Calculated properties

[SevenNet-0 (machine-learned potential)] Cu2ZnIn2Se4S [Cm, No. 8]: V/N = 24.3 A^3/atom
[PET-OMat-S (machine-learned potential)] LaSc3O6 [R-3, No. 148]: V/N = 14.2 A^3/atom
[DFT (r2SCAN)] fluorite-type CoSi2 [Fm-3m, No. 225], +1% (111) biaxial strain: V/N = 12.7 A^3/atom; vs experimental value: unstrained CoSi2 (Fm-3m): volume = 12.87 Å³/atom (diffraction)
[SOGGA] W3RuCN [C2]: V/N = 12.0 A^3/atom
[DFT (PBEsol)] CuRhPt4Al6 [I4/mmm, No. 139]: V/N = 14.1 A^3/atom
[DFT (PBEsol)] PdNi2Cd3 [P4/mmm]: V/N = 15.1 A^3/atom
[PET-MAD-S 1.6 (machine-learned potential)] BaGeTe2 [R-3m, No. 166]: V/N = 34.9 A^3/atom
[SevenNet-l3i5 (machine-learned potential)] In2Al2GaSb4As [Imm2, No. 44]: V/N = 31.2 A^3/atom
[DFT (r2SCAN)] MgBeSe2 [I-42d, No. 122]: V/N = 21.3 A^3/atom
[DFT (PBEsol)] Ta7NbMo4 [I4/mmm, No. 139]: V/N = 16.8 A^3/atom
[DFT-LDA] La5ScIn2N2 [I4/mmm, No. 139]: V/N = 23.8 A^3/atom
[DFT (PBEsol)] Ca2Cu4SeS3 [Cm, No. 8]: V/N = 17.1 A^3/atom
[rSCAN] Ge3Si [Pmma, No. 51], +1.5% (010) biaxial strain: V/N = 22.7 A^3/atom
[DFT (PBEsol)] InMgF3 [Pm-3m]: V/N = 13.4 A^3/atom
[SOGGA] HfPtPd2 [I4/mmm, No. 139]: V/N = 15.5 A^3/atom
[N12] In3AlN3As [Cm, No. 8]: V/N = 16.4 A^3/atom
[mBEEF] RhNiCu2 [Fm-3m]: V/N = 12.0 A^3/atom
[hybrid DFT (HSE06)] ScZrGe4 [F-43m, No. 216]: V/N = 18.6 A^3/atom
[DFT (PBEsol)] Ag2CuSiS4 [I-4]: V/N = 19.5 A^3/atom
[DFT (PBEsol)] antiferrodistortive SrTiO3: V/N = 11.8 A^3/atom; vs experimental value: volume = 11.84 Å³/atom (diffraction)
[DFT-LDA] Si3GeSn2 [I-4m2, No. 119]: V/N = 24.4 A^3/atom
[DFT-LDA] Ag2HgGeS2Te2 [Fmm2, No. 42]: V/N = 26.0 A^3/atom
[WC] Heusler YAu2In [Fm-3m, No. 225]: V/N = 20.4 A^3/atom; vs experimental value: volume = 20.58 Å³/atom (diffraction)
[DFT (r2SCAN)] Ni3Zn3Ga [R-3m, No. 166]: V/N = 12.9 A^3/atom